Computed values

ilmenite-type magnesium metagermanate(10$\bar{1}$1), 8.2 Å slab by DFT-PBEsol -> theoretical band gap 2.40 eV [experiment: bulk MgGeO3 (Pbca): optical gap 5.68 eV (polycrystal, 295 K, diffuse reflectance)]
Pt-Pd-Cu compound Pt$_4$PdCu$_4$ (I4/mmm, no. 139), (100) surface plane, 8.0 Å slab by DFT-HSE06 -> theoretical band gap 0.00 eV
HfZrMoZn (F-43m), (110) surface, 9.3 Å film by HSEsol+SOC -> theoretical band gap 0.00 eV
Cd4ZnS4Te (C2) by DFT-HSE06 -> theoretical band gap 1.30 eV
wolframite-type magnesium molybdate(001) (P2/c, no. 13), 7.3 Å slab by DFT-HSE06 -> theoretical band gap 4.11 eV [experiment: bulk MgMoO4 (C2/m): band gap 4.97 eV (single crystal, optical absorption edge)]
Rh-Sn compound Rh$_2$Sn (Pnma, no. 62) by DFT-PBEsol -> theoretical band gap 0.00 eV
W5Mo4, (100) film, about 9 Å thick, with Co for the outermost W by DFT-HSE06 -> theoretical band gap 0.00 eV
stannous telluride (Fmmm, no. 69) by DFT-HSE06 -> theoretical band gap 0.00 eV [experiment: SnTe (phase not stated): band gap 0.3 eV (4.2 K, direct, band order inverted at L)]
Pt-Cu-Al compound PtCu$_2$Al (C2/m, no. 12), (010) surface plane, 6.9 Å slab by DFT-HSE06 -> theoretical band gap 0.00 eV
Pd-Ga-Al compound PdGaAl (I4mm, no. 107), (100) surface plane, 6.7 Å slab by DFT-r2SCAN -> theoretical band gap 0.00 eV
Rb$_2$PoCl$_6$(101) (I4/m, no. 87), 11.9 Å slab by BEEF-vdW -> theoretical band gap 3.60 eV
Fe-Co-Pt-Ni compound Fe$_2$Co$_2$PtNi (P$\bar{3}$m1, no. 164), (10$\bar{1}$0) surface plane, 3.5 Å slab by DFT-r2SCAN -> theoretical band gap 0.00 eV
Li3CeBi2 (C2/m) by HISS -> theoretical band gap 0.31 eV
GdBiS$_3$ (gadolinium bismuth sulfide) (Cm, no. 8) by DFT-HSE06 -> theoretical band gap 2.78 eV
Sc-Pt-Zn compound Sc$_2$Pt$_4$Zn$_3$ (C2/m, no. 12) by DFT (LDA) -> theoretical band gap 0.00 eV
RbSrSb (P4/nmm) by DFT-HSE06 -> theoretical band gap 1.76 eV
Sc-Ir-Cu compound Sc$_3$Ir$_2$Cu (Cmmm, no. 65), (100) surface plane, 9.1 Å slab by vdW-DF3-opt2 -> theoretical band gap 0.00 eV
perovskite GdTiO$_3$(100), 5.6 Å slab by DFT-r2SCAN -> theoretical band gap 0.45 eV
InAsF6 (R-3), (11-20) surface, 11.4 Å film by DFT-r2SCAN -> theoretical band gap 4.10 eV
CaBi$_2$O$_4$ (calcium bismuth oxide) (C2/m, no. 12) by DFT-HSE06 -> theoretical band gap 2.99 eV
LaCoGe$_2$ (lanthanum cobalt germanide) (Cmcm, no. 63), (001) surface plane, 8.4 Å slab by DFT-HSE06 -> theoretical band gap 0.00 eV
SrRuPF(100) (P4/nmm, no. 129), 4.0 Å slab by PBEsol+DMFT -> theoretical band gap 0.00 eV
Cu$_2$SnSSe$_2$ (Cmc2$_1$, no. 36) by HISS -> theoretical band gap 0.82 eV
La2H5 (I41/amd), (110) surface, 9.7 Å film by DFT-HSE06 -> theoretical band gap 0.00 eV
Ca-Pd-Ag compound Ca$_5$Pd$_4$Ag (P4/mmm, no. 123) by HISS -> theoretical band gap 0.00 eV
Sr-Pt-Zn compound SrPtZn (P$\bar{6}$m2, no. 187), (11$\bar{2}$0) surface plane, 10.8 Å slab by DFT-PBEsol -> theoretical band gap 0.00 eV
Ga3Al2Sb5 (C2), (100) surface, 9.7 Å film by DFT-HSE06 -> theoretical band gap 1.03 eV [experiment: Al0.4Ga0.6Sb (alloy, F-43m): band gap 1.16 eV (300 K, cast ingot, p-type 8.6e17 to 2.8e18 cm-3, optical)]
Co4Ni5 (I4/mmm), (001) surface, 3.5 Å film by DFT-HSE06 -> theoretical band gap 0.00 eV
Y5TiN6 (C2/m), (010) surface, 15.1 Å film by DFT-HSE06 -> theoretical band gap 0.00 eV
Co-Mn-Al-Ga compound Co$_8$MnAl$_3$Ga$_4$ (Pm$\bar{3}$m, no. 221) by HSEsol -> theoretical band gap 0.00 eV
Cu$_2$CrS$_4$ (copper chromium sulfide) (I$\bar{4}$2m, no. 121), 2D sheet, 3L by DFT (LDA) -> theoretical band gap 0.25 eV
LiSrP (lithium strontium phosphide) (P6$_3$/mmc, no. 194), (11$\bar{2}$0) surface plane, 10.9 Å slab by DFT-PBEsol -> theoretical band gap 0.91 eV